Within revTPSS, 3C-SiC (F-43m) is found to have an incompressibility of 222 GPa. Experimentally, SiC (F-43m) has a bulk modulus of 225 GPa (cubic).
Within r²SCAN+D4, bcc Ba is found to have an incompressibility of 9 GPa. Experiment gives it a bulk modulus of 10.3 GPa (300 K).
B1 KI was studied in r²SCANh, where its incompressibility equals 12 GPa. Measurements on it find a bulk modulus of 11.51 GPa (NaCl structure, ultrasonic).
Bi12SiO20 (I23) was studied in PBEsol, Reuss's bound at 300 K, on the crystal relaxed again in that, where its incompressibility equals 58 GPa. When it is measured, the bulk modulus is 63 GPa (powder, synchrotron X-ray diffraction under pressure).
Within PBE+U, uvarovite garnet Cr2Ca3Si3O12 is found to have an incompressibility of 142 GPa. Measurements on Cr2Ca3Si3O12 (Ia-3d) find a bulk modulus of 162 GPa (uvarovite, adiabatic).
Within PBEsol, Reuss's bound at 300 K, on the crystal relaxed again in that, skutterudite IrAs3 is found to have an incompressibility of 140 GPa. Experimentally, IrAs3 (Im-3) has a bulk modulus of 150 GPa (skutterudite).
Within B3LYP, Rh3Nb (Pm-3m, no. 221) is found to have an incompressibility of 253 GPa.
hcp Ho (P63/mmc) was studied in PBE+D3, where its incompressibility equals 43 GPa. In the lab, it shows a bulk modulus of 39.7 GPa (298 K).